Simulation summary

| Crystal | Space group | Case | experiment | Theory | Remark | Result |
|---|---|---|---|---|---|---|
| indium(III) phosphate | Cmmm | under +5.4% shear between [010] and [100] | - | HSE | doubtful: two programs disagree under PBEsol | lowest Γ-point phonon frequency excluding acoustic modes (imaginary reported as negative) 41.67 cm-1 |
| intermetallic TiW4 | R-3m | - | - | TM | - | computed bandgap energy 0.00 eV |
| Y2AgAsTe2 | I-4m2 | - | - | mBEEF | - | E_form -1.05 eV/atom |
| intermetallic NbAgCo2Ni2 | Imm2 | - | - | BEEF-vdW | - | density of states within about 0.4 eV of the Fermi energy 1.052 states/eV per atom; DOS spin polarization near EF -36.90 %; maximum local spin moment 0.995 μ_B; NbAgCo4–NbAgNi4 mixing energy (F-43m endmembers as reference) 15.58 meV atom⁻¹ |
| IrSe2 | P42/mnm | - | - | r²SCAN | - | density of states within about 0.2 eV of the Fermi energy 1.112 states/eV per atom |
| Ag3PS4 | P-43m | - | Ag3PS4 (Pmn21): volume 21.32 Å³/atom (diffraction) | r2SCAN-L | - | V/N 22.1 Å³/atom |
| KNa2PS4 | I-42m | at the lattice parameters of Na2TlPS4 | - | r²SCAN | - | mean nearest-neighbour distance 2.389 Å; ⟨dNN⟩ (K site, 8-fold coordination) 3.408 Å |
| cubic antiperovskite Ca3NBi | - | - | - | PET-OMAD-S (machine-learned potential) | - | GH 51.30 GPa; polycrystalline Young's modulus (Hill) 119.2 GPa; c11 124.0 GPa; c12 26.06 GPa; c44 52.92 GPa; polycrystalline Poisson's ratio ν (Hill average) 0.162 |
| MgAg2GeS2Te2 | Fmm2 | - | - | GGA-PBEsol | - | Debye temperature from elastic constants 191.6 K |
| SiO2 | P21/c | -0.8% biaxial strain in the (001) plane | - | PET-OMAD-S (machine-learned potential) | - | ΔE vs. the undeformed cell 0.238 meV atom⁻¹; direction-averaged in-plane stress σip (positive for tension) -0.249 GPa |
| intermetallic ZrGaAl2 | I4/mmm | - | - | MACE-MPA-0 (machine-learned potential) | without LO-TO splitting | top zone-centre optical mode 280 cm-1 |
| strontium gold nitride Sr3AuN | Pm-3m | - | - | optB88-vdW | - | E_form -0.74 eV/atom |
| Zn2La2AsSbO2 | P4mm | biaxially strained by +2.4% in the (001) plane | - | HSE | - | V/N 20.8 Å³/atom |
| Sb2S2Se | R-3m | biaxially strained by -1.5% in the (0001) plane | - | HSE06+D3 | - | V/N 24.9 Å³/atom |
| intermetallic TiIr | Cmmm | biaxially strained by -0.75% in the (001) plane | - | HSE | - | density of states within about 0.2 eV of the Fermi energy 0.340 states/eV per atom; Fermi velocity averaged over the Fermi surface 3.991 10⁵ m/s; ΔE vs. the undeformed cell 2.981 meV atom⁻¹; direction-averaged in-plane stress σip (positive for tension) -4.342 GPa |
| Ru2GaAl | P4/mmm | - | - | SG4 | - | density of states within about 0.2 eV of the Fermi energy 0.817 states/eV per atom; Fermi velocity averaged over the Fermi surface 4.595 10⁵ m/s; GH 112.9 GPa; polycrystalline Young's modulus (Hill) 290.5 GPa; c11 339.6 GPa; c12 170.1 GPa |
| niobium ruthenium silicide NbRuSi | I4mm | - | - | HSE | doubtful: it includes the strain energy of another functional's geometry | E_form -0.67 eV/atom |
| ordered Hf0.5Ti0.5O2 | I41md | +2.4% [001] uniaxial strain | Hf0.5Ti0.5O2 (orthorhombic, Pbcn): refractive index 2.08 (film, at 550 nm, as deposited, XPS Hf:Ti 0.48:0.52) | HSE06+BSE | - | EB of the lowest-lying direct exciton 0.572 eV; spectral position of the lowest-energy bright exciton 3.503 eV; index of refraction at 589 nm (excitons included) 2.404 |
| TlCdRhF6 | P312 | - | - | r²SCAN | - | computed bandgap energy 2.36 eV |
| intermetallic Ag2CuAl | P4mm | - | - | PET-MAD-S 1.6 (machine-learned potential) | doubtful: it relaxed to a cell whose proportions differ from the given one's by over 8% | V/N 15.1 Å³/atom |
| YScP | I4/mmm | - | - | GGA-PBEsol | - | V/N 20.2 Å³/atom |
| Zr2WS3Se3 | P3m1 | - | - | r2SCAN+rVV10 | without LO-TO splitting | top zone-centre optical mode 348 cm-1 |
| intermetallic HfAuZn2 | F-43m | - | - | HSE | - | density of states within about 0.2 eV of the Fermi energy 0.291 states/eV per atom; Fermi velocity averaged over the Fermi surface 8.190 10⁵ m/s |
| ordered HfSnSe0.5S0.5 | P4mm | - | - | r2SCAN+SOC | - | E_form -0.80 eV/atom |
| intermetallic Pd2ZnAl | P4/mmm | - | - | PET-OMat-S (machine-learned potential) | - | bulk modulus B0 140 GPa |
| intermetallic IrNi5 | Cmmm | biaxially strained by -1.5% in the (010) plane | - | GGA-PBEsol | - | lowest Γ-point phonon frequency excluding acoustic modes (imaginary reported as negative) 154.2 cm-1 |
| NbTa2AsP2 | Amm2 | - | - | TM | - | density of states within about 0.2 eV of the Fermi energy 0.163 states/eV per atom |
| intermetallic MnNi7 | Fm-3m | biaxially strained by -1.5% in the (001) plane | - | r²SCAN | - | density of states within about 0.2 eV of the Fermi energy 0.892 states/eV per atom; DOS spin polarization near EF -68.80 %; maximum local spin moment 3.551 μ_B; ΔE vs. the undeformed cell 4.093 meV atom⁻¹; direction-averaged in-plane stress σip (positive for tension) -4.340 GPa |
| sodium indium sulfide NaInS2 | R3m | at the lattice parameters of NaScS2 | unstrained NaInS2 (R-3m): band gap 2.3 eV | DFT-LDA | - | computed bandgap energy 1.67 eV |
| Si2CGe | I-42d | biaxially strained by -2.25% in the (001) plane | - | PET-OMat-S (machine-learned potential) | - | V/N 14.7 Å³/atom |
| CaGaN | P4/nmm | - | - | MS-B86bl | - | E_form -0.64 eV/atom |
| ZnGa2SnN4 | Pmm2 | - | - | GGA-PBEsol | - | lowest Γ-point phonon frequency excluding acoustic modes (imaginary reported as negative) 113.1 cm-1; κl,avg (300 K) 54.72 W/m·K; lattice thermal conductivity (κxx + κyy + κzz)/3 at 300 K with one isotope per element 61.46 W/m·K |